Calculated properties

Compound & Symmetry & System & Theory & Remark & Result & experiment \\
\hline
Bi2Mg4O9 & P-3c1 & W on Bi's site, in equilibrium with the phases into which the crystal would decompose & r2SCAN with HSE06 band edges & further charges may be stable & defect formation energy with E$_F$ halfway between the VBM and CBM -0.33 eV & - \\
MgCd$_4$Te$_5$ & I$\bar{4}$m2 & - & r2SCAN+rVV10 & - & Cv (T = 50 K) 125 J/(mol K); Cv (T = 100 K) 195 J/(mol K); Cv (T = 200 K) 233 J/(mol K); Cv (T = 298 K) 242 J/(mol K); Cv (T = 600 K) 247 J/(mol K); Cv (T = 1000 K) 249 J/(mol K) & - \\
MnInF$_5$ & Immm & - & r2SCAN+SOC & - & magnetic anisotropy energy density 0.021 MJ/m³; E$_{MAE}$ 0.014 meV per magnetic atom & - \\
YVO$_3$ & P2$_1$/c & - & HSE06 & - & calculated direct band gap 2.80 eV & YVO3 (Pnma): optical gap 1.6 eV (at a low temperature, by spectroscopic ellipsometry, on a single crystal) \\
Ba$_3$Al$_2$P$_4$ & Pnma & - & HSE06+SOC & - & intrinsic σ/τ along the a axis at 900 K 5.7e-05 ×10¹⁸ per Ω m s; intrinsic σ/τ along b at 900 K 1.7e-05 ×10¹⁸ per Ω m s & - \\
MnSiB & P2$_1$/m & - & r2SCAN+SOC & - & μ$_{orb}$ of Mn (spins ∥ [0.49 0 1]) 0.003 μ_B & - \\
CaTiN$_2$ & Pmmn & - & GW (G0W0@r2SCAN) & - & calculated band-gap energy 1.83 eV & - \\
BiMnO$_3$ & C2/c & - & HSEsol & - & calculated direct band gap 2.07 eV & band gap 0.9 eV (monoclinic distorted perovskite, powder, soft X-ray emission and absorption) \\
LaCeAg2Sb4 & P4mm & - & r2SCAN+rVV10 & - & average Bader charge of La 1.52 e; average Bader charge of Ce 1.48 e; average Bader charge of Ag -0.16 e; average Bader charge of Sb -0.67 e & - \\
CuAuZn5 & Imma & - & r²SCAN & - & Cu quadrupolar asymmetry parameter η$_Q$ 0.09; gold electric field gradient (V$_{zz}$) -11.6 ×10²¹ V/m²; Au quadrupolar asymmetry parameter η$_Q$ 0.12 & - \\
Y$_2$WO$_6$ & P2$_1$2$_1$2$_1$ & electrons as charge carriers & r2SCAN+SOC & The electrons are so heavy that they may hop rather than move in bands, which the calculation assumes & thermoelectric power (TEP) at 900 K with doping of 1e+18 per cubic centimetre -762 μV/K; thermoelectric power (TEP) at 900 K with doping of 1e+19 per cubic centimetre -563 μV/K; thermoelectric power (TEP) at 900 K with doping of 1e+20 per cubic centimetre -365 μV/K; thermoelectric power (TEP) at 900 K with doping of 1e+21 per cubic centimetre -169 μV/K & - \\
TaNiB$_2$ & Pnma & - & r2SCAN+SOC & The undoped crystal's own electrons and holes change the coefficient by 10 μV/K or more up to 10²¹ per cm³ at 300 K, up to 10²¹ at 600 K and up to 10²¹ at 900 K, and the second set's often at heavier doping and lower temperature too. Those values hang on the overlap, and on giving electrons and holes the same relaxation time. r2SCAN can close a real gap. HSE06 gives these bands no gap & intrinsic Seebeck coefficient along the a axis at room temperature 0 μV/K; intrinsic Seebeck coefficient along the a axis at 600 K -1 μV/K; intrinsic Seebeck coefficient along the a axis at 900 K -4 μV/K & - \\
La$_6$Co$_2$Ir & P$\bar{3}$1m & - & r2SCAN+rVV10 & - & lanthanum electric field gradient (V$_{zz}$) 3.51 ×10²¹ V/m²; La quadrupolar asymmetry parameter η$_Q$ 0.81; La quadrupolar coupling constant C$_Q$ (absolute value) 17.5 MHz; highest La NQR frequency 3.48 MHz; cobalt electric field gradient (V$_{zz}$) 0.01 ×10²¹ V/m²; iridium electric field gradient (V$_{zz}$) -4.63 ×10²¹ V/m² & - \\
K$_3$Cd$_2$SbO$_6$ & C2/m & V$_{\mathrm{Sb}}$ center & DD-RSH-CAM & - & charge-state transition level (4-/5-) under the CBM 0.48 eV & - \\
Ba$_2$Au$_3$Ga$_6$ & P$\bar{6}$2m & - & r²SCAN & - & Au quadrupolar coupling constant C$_Q$ (absolute value) 47.9 MHz; highest Au NQR frequency 25.5 MHz & - \\
Co$_2$NiInN & P4/mmm & - & r²SCAN & - & ratio of bulk modulus to shear modulus 3.67 & - \\
Ti$_{0.9}$Hf$_{0.1}$O$_2$ deposited on gallium nitride & - & - & r²SCAN & a learned potential made the glass & dielectric layer mass density 3.774 g/cm³; high-frequency dielectric constant of the insulator 4.511 & - \\
YZr$_2$Zn & P4mm & - & r²SCAN & - & electron population outside the atomic regions per formula unit 0.14 & - \\
La$_2$Ni$_3$PtSn$_4$ & P$\bar{4}$m2 & - & r²SCAN & - & platinum electric field gradient (V$_{zz}$) -2.06 ×10²¹ V/m²; Pt quadrupolar asymmetry parameter η$_Q$ 0.00 & - \\
MgO & Fm-3m & Li on Mg's site & DD-RSH-CAM & further charges may be stable & charge-state transition level (+/0) referenced to the VBM 1.49 eV; charge-state transition level (+/0) under the CBM 7.07 eV & - \\
K$_3$Sr$_2$RuO$_6$ & C2/m & - & r2SCAN+SOC & - & μ$_{orb}$ of Ru (spins ∥ [103]) -0.017 μ_B; Ru orbital magnetic moment (spin quantization axis along b) -0.016 μ_B & - \\
NaBS$_2$O$_8$ & P2/c & at a temperature of 300 K & r²SCAN & - & phonon frequency at which cumulative κ$_{lat}$ reaches 50% of the total 77 cm^-1 & - \\
Rb2AuVS4 & Fddd & - & r2SCAN+rVV10 & - & gold electric field gradient (V$_{zz}$) -14.5 ×10²¹ V/m²; Au quadrupolar asymmetry parameter η$_Q$ 0.12 & - \\
MnFe$_3$ & P4/mmm & - & r2SCAN+SOC & - & magnetic anisotropy energy density -1.93 MJ/m³; E$_{MAE}$ -0.15 meV per magnetic atom & - \\